Compound; Space group; Method; Result; lab value
Re2ZnO8; P-3m1, No. 164; r2SCAN+rVV10 shifted to the HSE06 gap; "refractive index at 589 nm (E ⊥ c) 1.98; index of refraction along c at a wavelength of 589 nm 1.99"; -
SnPt4Ca2Ge3; P-4m2, No. 115; r2SCAN; "interband ε_2 at 0.5 eV 53; interband ε_2 at 0.75 eV 45; interband ε_2 at 1 eV 38; interband ε_2 at 1.25 eV 27; interband ε_2 at 1.5 eV 24; interband ε_2 at 2 eV 12"; -
ErIrSn; P-62m; r2SCAN; "average QTAIM atomic volume of Er 15.1 Å³; average QTAIM atomic volume of Ir 25.8 Å³; average QTAIM atomic volume of Sn 20.9 Å³"; -
Sb2Se; P1, No. 1; r2SCAN+SOC; "spin-splitting energy ΔE (VB) 140 meV; conduction band spin-splitting energy 25 meV; coefficient α of the linear-in-k spin splitting in the conduction band 0.58 eV Å"; -
YbKO2; P63/mmc, No. 194; r2SCAN; magnetization M 0.25 μB/atom; YbKO2 (R-3m): saturation moment per atom 0.3675 μB (powder, 0.54 K, pulsed-field magnetization)
HoSmRb2Te4; P2/m, No. 10; r2SCAN+rVV10; "m_e* along b 0.42 m0; electron m* (∥ a) 0.46 m0; effective electron mass along c* 0.75 m0"; -
LaSrN4; C2, No. 5; r2SCAN; "average QTAIM atomic volume of Sr 16.8 Å³; average QTAIM atomic volume of La 19.8 Å³; average QTAIM atomic volume of N 13.3 Å³"; -
OsGaSrO5; C2/c, No. 15; r2SCAN; magnetization M 0.00 μB/atom; -
C12H8Cl2O9Pb2S2; P-1; r2SCAN+rVV10; "hole density-of-states effective mass 4.4 m0; effective density of states in the valence band at 300 K 2.3e+20 per cm³; valence-band separation E_v1 − E_v2 0.07 eV"; -
Hf2CoIrSb2; Pm; r2SCAN; "effective hole mass parallel to b 0.54 m0; m* of holes at 2° from the a-axis 0.68 m0; hole mass 2° off the ab-plane normal 5.3 m0"; -
GaMnCaSrO5; C2, No. 5; r2SCAN+U; "Curie point T_c 36 K; magnetic transition temperature from mean-field theory (MFT) 88 K; Weiss constant θ -88 K; magnon bandwidth 11 meV"; -
VTe4; P4/nbm; r2SCAN+rVV10; density of states at the Fermi energy including spin-orbit interaction 0.20 per eV per atom; -
PbCs4O4; P21/c, No. 14; r2SCAN+rVV10; "effective mass of holes in a direction inclined at 6° to [10−1] 2.2 m0; effective mass of holes in a direction inclined at 7° to [101] 12 m0; effective hole mass parallel to b 15 m0"; -
Rh7Mg4Ge6; Im-3m, No. 229; r2SCAN; "Rh 4d PDOS at E_F (states/eV/Rh atom) 0.47; Ge 4s PDOS at E_F (states/eV/Ge atom) 0.032; Ge 4p PDOS at E_F (states/eV/Ge atom) 0.40"; -
Pa2N3H; C2/m; r2SCAN; "hydrogen electric field gradient (V_zz) -0.066 ×10²¹ V/m²; EFG asymmetry (H) 0.50; magnitude of C_Q(H) 0.0046 MHz; highest nuclear quadrupole resonance frequency of hydrogen 0.004 MHz"; -
C34H18O20Sr5; P-1; r2SCAN+rVV10; "n(H 1s) per atom summed over filled states 0.7; normalized first moment of the occupied H 1s projected density of states about the VBM -5.25 eV; n(C 2p) per atom summed over filled states 2.6; normalized first moment of the occupied C 2p projected density of states about the VBM -4.49 eV; n(O 2p) per atom summed over filled states 4.8; normalized first moment of the occupied O 2p projected density of states about the VBM -2.75 eV"; -